{"compound": "Zr3NbN4", "space_group": "R-3m", "system": "Mo substituting for Nb, 1 in 4", "method": "SG4", "density of electronic states g(E) within roughly 0.4 eV on either side of the Fermi level [states/eV per atom]": 0.350}
{"compound": "Y6Sc6ON11", "space_group": "P1", "system": "far pair", "method": "DFT-PBEsol", "theoretical HOMO-LUMO energy gap ΔE_HL [eV]": 0.000}
{"compound": "K3NaCu4S4", "space_group": "C2/m", "method": "DFT-PBEsol", "heat of formation [eV atom⁻¹]": -0.70}
{"compound": "Ru5Co7", "space_group": "P3m1", "method": "DFT-PBEsol", "density of electronic states g(E) within roughly 0.4 eV on either side of the Fermi level [states/eV per atom]": 1.117, "DOS spin polarization near E_F [%]": -15.59, "shear modulus (VRH average) [GPa]": 137.5, "VRH Young's modulus [GPa]": 352.4, "elastic constant C11 [GPa]": 471.8, "elastic constant C12 [GPa]": 191.6}
{"compound": "Co3CuAu4In4", "space_group": "P2/m, No. 10", "method": "PET-OMat-S (machine-learned potential)", "cell volume per atom [Å^3/atom]": 19.1}
{"compound": "Pd4NiCu3", "space_group": "P4/mmm, No. 123", "system": "neutral Cu vacancy (site 3 of 3), calculated in a cell of 32 atoms", "method": "DFT (r2SCAN)", "average displacement of first-nearest-neighbor atoms away from the defect site [Å]": -0.054, "largest displacement of a host atom [Å]": 0.054}
{"compound": "(110) Hf4CN surface", "space_group": "I41md, No. 109", "system": "slab thickness = 5.3 Å", "method": "vdW-DF2", "remark": "doubtful: it includes the strain energy of another functional's geometry", "surface formation energy [J/m2]": 1.93}
{"compound": "Sc2Mo2C3", "space_group": "C2/m", "method": "DFT-PBEsol", "heat of formation [eV atom⁻¹]": -0.51}
{"compound": "clinoenstatite-type magnesium metagermanate", "system": "B incorporated on the Ge sublattice, 12.5% B-doped", "expt.": "undoped MgGeO3 (Pbca): optical gap 5.68 eV (polycrystal, 295 K, diffuse reflectance)", "method": "HISS", "theoretical largest energy gap near the Fermi level [eV]": 3.814, "theoretical HOMO-LUMO energy gap ΔE_HL [eV]": 3.814, "net spin magnetic moment per cell [μB]": 1, "largest local spin magnetic moment μ_spin [μB]": 0.714}
{"compound": "Zn2In3", "space_group": "P63/mmc, No. 194", "system": "Hg incorporated on the In sublattice (10-fold site), 1-in-18 replacement", "method": "DFT (r2SCAN)", "remark": "doubtful", "substitution energy E_sub [eV]": 0.20}
{"compound": "AgCuHgSiS4", "space_group": "I-4, No. 82", "method": "DFT (r2SCAN)", "cell volume per atom [Å^3/atom]": 20.7}
{"compound": "Zn2PBr", "space_group": "I-42d, No. 122", "system": "neutral Zn vacancy, 32-site supercell, all Δμ = 0 relative to the elemental phases", "method": "PET-OMat-S (machine-learned potential)", "defect formation enthalpy ΔH_f [eV]": 1.51}
{"compound": "Ga3N2P", "space_group": "Cm, No. 8", "system": "S incorporated on the N sublattice (site 3 of 4), 1-in-12 replacement", "method": "hybrid DFT (HSE06)", "theoretical largest energy gap near the Fermi level [eV]": 0.993, "theoretical HOMO-LUMO energy gap ΔE_HL [eV]": 0.000}
{"compound": "PtNi3Si2", "space_group": "P4mm, No. 99", "system": "Al incorporated on the Si sublattice (next to 5 Ni and 4 Pt), 1-in-8 replacement", "method": "DFT-PBEsol", "substitution energy E_sub [eV]": 0.08}
{"compound": "NiAgS4", "space_group": "P2/c", "method": "r²SCAN+rVV10", "density of electronic states g(E) within roughly 0.4 eV on either side of the Fermi level [states/eV per atom]": 0.560}
{"compound": "ilmenite zinc metastannate", "system": "Ta incorporated on the Sn sublattice, 1-in-8 replacement", "expt.": "undoped ZnSnO3 (R-3): band gap 3.7 eV (powder, optical absorption)", "method": "hybrid DFT (HSE06)", "theoretical largest energy gap near the Fermi level [eV]": 3.229, "theoretical HOMO-LUMO energy gap ΔE_HL [eV]": 0.000}
{"compound": "orthorhombic lanthanum gallate", "space_group": "Pnma, No. 62", "system": "Ba incorporated on the La sublattice, 1-in-8 replacement", "method": "DFT (r2SCAN)", "net spin magnetic moment per cell [μB]": 0.990, "largest local spin magnetic moment μ_spin [μB]": 0.095}
{"compound": "(11-20) CaPdCuZn surface", "space_group": "R3m, No. 160", "system": "slab thickness = 6.4 Å", "method": "DFT-PBEsol", "remark": "doubtful", "density of electronic states g(E) within roughly 0.2 eV on either side of the Fermi level [states/eV per atom]": 0.379}
{"compound": "Ag2H2F5", "space_group": "Immm", "method": "DFT-PBEsol", "theoretical E_g [eV]": 0.00}
{"compound": "Ba2SrPb2Nb4O15", "space_group": "P3m1, No. 156", "method": "DFT-PBEsol", "heat of formation [eV atom⁻¹]": -2.67}
{"compound": "Tl3TeO3F3", "space_group": "R3, No. 146", "system": "Zn incorporated on the Tl sublattice (next to 3 F and 3 O), 1-in-9 replacement", "method": "r²SCAN+rVV10", "theoretical largest energy gap near the Fermi level [eV]": 1.232, "theoretical HOMO-LUMO energy gap ΔE_HL [eV]": 0.415}
{"compound": "(100) Pd13Si2 surface", "space_group": "P-1, No. 2", "system": "slab thickness = 9.7 Å", "method": "vdW-DF2", "density of electronic states g(E) within roughly 0.2 eV on either side of the Fermi level [states/eV per atom]": 0.909}
{"compound": "Rh4Co", "space_group": "R-3m", "method": "DFT (LDA)", "density of electronic states g(E) within roughly 0.2 eV on either side of the Fermi level [states/eV per atom]": 1.355, "DOS spin polarization near E_F [%]": -7.78, "largest local spin magnetic moment μ_spin [μB]": 1.591}
{"compound": "(001) Ruddlesden-Popper strontium orthotitanate surface", "space_group": "I4/mmm, No. 139", "system": "slab thickness = 6.3 Å", "method": "TPSS", "remark": "doubtful: it includes the strain energy of another functional's geometry", "surface formation energy [J/m2]": 0.63}
{"compound": "Ca3LaTi4O12", "space_group": "Pm, No. 6", "system": "N incorporated on the O sublattice (site 4 of 8), 1-in-24 replacement", "method": "N12", "density of electronic states g(E) within roughly 0.4 eV on either side of the Fermi level [states/eV per atom]": 0.179}
{"compound": "Mg3ZnSe3Te", "space_group": "Pmm2, No. 25", "method": "DFT (r2SCAN)", "theoretical E_g [eV]": 2.20}
{"compound": "V8Mo4Cr", "space_group": "C2/m", "system": "(100) surface, 8.5 Å film", "method": "r²SCAN+rVV10", "surface formation energy [J/m2]": 3.51}
{"compound": "In2Au2Sn", "space_group": "P21/m, No. 11", "method": "DFT (r2SCAN)", "cell volume per atom [Å^3/atom]": 24.3}
{"compound": "(311) Pd2P surface", "space_group": "Fm-3m, No. 225", "system": "slab thickness = 8.5 Å", "method": "vdW-DF3-opt2", "workfunction [eV]": 5.04}
{"compound": "(11-20) HgSbAs surface", "space_group": "P3m1, No. 156", "system": "slab thickness = 4.0 Å", "method": "hybrid DFT (HSE06)", "theoretical lowest direct band-gap energy E_dir [eV]": 0.526}
{"compound": "MnPt4Pd3", "space_group": "C2/m, No. 12", "system": "Fe incorporated on the Pd sublattice (next to 4 Mn and 8 Pt), 1-in-12 replacement", "method": "DFT-PBEsol", "a-axis length [Å]": 5.487, "b-axis length [Å]": 5.487, "c-axis length [Å]": 8.172, "⟨d_NN⟩ (dopant site, 12-fold coordination) [Å]": 2.689, "relative change in volume per atom [%]": -0.514}
{"compound": "ZrTi3MoC4", "space_group": "Cm, No. 8", "method": "MACE-MPA-0 (machine-learned potential)", "heat of formation [eV atom⁻¹]": -0.70}